Simulation summary

[PET-OMat-S (machine-learned potential)] PdTiGe in No. 189, -0.5% axial strain in the [11-20] direction: volume = 15.8 A^3/atom; vs experiment: unstrained PdTiGe (P-62m): volume = 15.52 Å³/atom (293 K, diffraction)
[r2SCAN+D4] AgRb2Sb in No. 63 (remark: doubtful: it includes the strain energy of another functional's geometry): formation energy from the elements = -0.45 eV atom⁻¹
[WC] LaInF6 in Fm-3m: conduction-band effective mass = 0.83 m_0
[DFT-PBEsol] Ir2Si in No. 225: bulk modulus K = 278 GPa
[DFT-r2SCAN] Hf3Zr3Ge2Si in No. 189: formation energy from the elements = -0.80 eV atom⁻¹
[DFT-r2SCAN] spinel hafnium(IV) nitride (remark: without LO-TO splitting): highest-frequency Γ mode without LO–TO splitting = 829 1/cm
[M05] 4H-silicon carbide in No. 186: theoretical E_g^dir = 5.202 eV; vs experiment: SiC (3C, F-43m): smallest direct gap = 6.0 eV (298 K)
[DFT-PBEsol] Al2GaN2As in No. 4: conduction-band effective mass = 0.19 m_0
[DFT-PBEsol] ZrFePt2 in C2/m: volume = 15.1 A^3/atom
[AM05] TiHfCN in No. 10: density of electronic states g(E) within roughly 0.2 eV on either side of the Fermi level = 0.297 states/eV per atom
[DFT-PBEsol] AlInPSb in No. 25 (remark: without LO-TO splitting): highest-frequency Γ mode without LO–TO splitting = 366 1/cm
[DFT-r2SCAN] BaFeO3 in Pm-3m, -0.75% biaxial strain in the (001) plane: density of electronic states g(E) within roughly 0.2 eV on either side of the Fermi level = 0.133 states/eV per atom, spin polarisation near the Fermi level = 65.66 %, largest local spin magnetic moment μ_spin = 3.444 Bohr magnetons, strain energy = 1.159 meV per atom, average in-plane stress (tensile positive) = -1.925 GPa